With GGA-PBE, we obtain for PdNi3Si2 (P-3m1) (at 4.5 GPa) an average DOS within approximately ±0.2 eV of the Fermi level of 0.541 states/eV per atom. Calculations on a sheet of Sb2Se3 (+1% biaxial strain in its plane) with PBEsol+D3 yield an ionization potential (IP) of 5.1 eV. Calculations on tetragonal TiMoRu2 (P4/mmm, #123) with PET-OMAD-S (machine-learned potential) yield a wavenumber of the lowest-lying optical phonon at the Brillouin zone centre (negative if imaginary) of 137.8 cm⁻¹. With PBE+U, we obtain for monoclinic SrCoSi2O6 (C2/c, #15) a largest atomic spin magnetic moment of 2.750 μB. With MACE-MPA-0 (machine-learned potential), we obtain for trigonal silicon carbide (SiC) (P3m1, #156) (remark: doubtful: it relaxed to a cell whose proportions differ from the given one's by over 8%) a formation energy per atom of 0.5 eV per atom. Experimentally, SiC (phase not stated) has a formation enthalpy of -65.3 kJ/mol (298 K, marked uncertain). With GGA-PBE, we obtain for tetragonal Cd5S3Te2 (I-4m2, #119) a theoretical bandgap energy of 0.4 eV. Measurements on CdS0.6Te0.4 (alloy) find an optical gap of 1.54 eV (film, direct allowed transition, Tauc plot). Calculations on orthorhombic CuAuSn8 (C222, #21) with SevenNet-0 (machine-learned potential) yield a V/N of 25 A^3/atom. Calculations on GaBi (R-3m) with GGA-PBE (remark: doubtful) yield a ΔE relative to the CsCl-type structure of 37.20 meV/atom. Calculations on alpha-aluminium phosphate with PBE0@PBE yield a theoretical bandgap energy of 8.6 eV. When AlPO4 (phase not stated) is measured, the optical gap is 8.1 eV. Calculations on cubic YTlNi6O8 (Pm-3, #200) with PBE+U yield a V/N of 11 A^3/atom. With GGA-PBE, we obtain for tetragonal BaSrNb2O6 (P4/mmm, #123) an elastic tensor component C33 of 319.2 GPa and an elastic tensor component C44 of 68.93 GPa. Calculations on tetragonal NaLaSn2O6 (I-42m, #121) with GGA-PBEsol (remark: doubtful) yield a harmonic mean of the directional hole effective masses of 1.530 m0. With GGA-PBE, we obtain for monoclinic HfTaPd2Si4 (Pm, #6) a V/N of 16 A^3/atom. Calculations on CrFePt2Cd2 (R3m) with GGA-PBE (remark: not the ground state) yield a formation energy per atom of 0.2 eV per atom. Calculations on BaLaAu10 (Pmmm) with PBEsol+D3(BJ) (remark: doubtful: it includes the strain energy of another functional's geometry) yield a formation energy per atom of -0.3 eV per atom. Calculations on h-TiAl2 (uniaxial [010] strain of +1%) with GGA-PBE yield a length of lattice vector a of 3.927 angstrom, a lattice constant b of 12.28 angstrom, a cell parameter along the c axis of 3.996 angstrom, a theoretical density of 3.512 g cm⁻³, a mean distance to the closest neighbouring atom of 2.740 angstrom and a shortest Ti–neighbor distance in the first coordination shell of 2.741 angstrom. When TiAl2 (Cmmm) is measured, a = 3.959, b = 12.094 Å (diffraction, on the paper's own axes). When unstrained TiAl2 (I41/amd) is measured, the density is 3.512 g/cm³ (X-ray density). With DFT-LDA, we obtain for Mo3ZrS8 (P-6m2) a formation energy per atom of -1.2 eV per atom. Calculations on rock-salt ZrN (Fm-3m) (-3% biaxial strain in the (001) plane) with RPBE (remark: without LO-TO splitting) yield a maximum zone-center phonon frequency (no LO-TO splitting) of 547 cm⁻¹. With GFN1-xTB (tight binding), we obtain for cubic nickel monosilicide (NiSi) (F-43m, #216) a V/N of 18 A^3/atom. Experiment gives NiSi (Pnma) a volume of 12.09 Å³/atom (diffraction). Calculations on YSc2InN4 (P4mm) (at 5 GPa) with HSE yield a theoretical bandgap energy of 1.4 eV. With WC, we obtain for Hf3SnO8 (C2/m) a theoretical bandgap energy of 2.5 eV. With MEAM (force field), we obtain for tetragonal NiCu2 (I4/mmm, #139) (+1.6% equibiaxial strain in (001)) a wavenumber of the lowest-lying optical phonon at the Brillouin zone centre (negative if imaginary) of 146.5 cm⁻¹. Calculations on cubic ScPdSn (F-43m, #216) with MACE-MPA-0 (machine-learned potential) yield a V/N of 22 A^3/atom. Calculations on YScGa2O6 (R3) with mBJ yield an effective mass of electrons of 0.58 m0.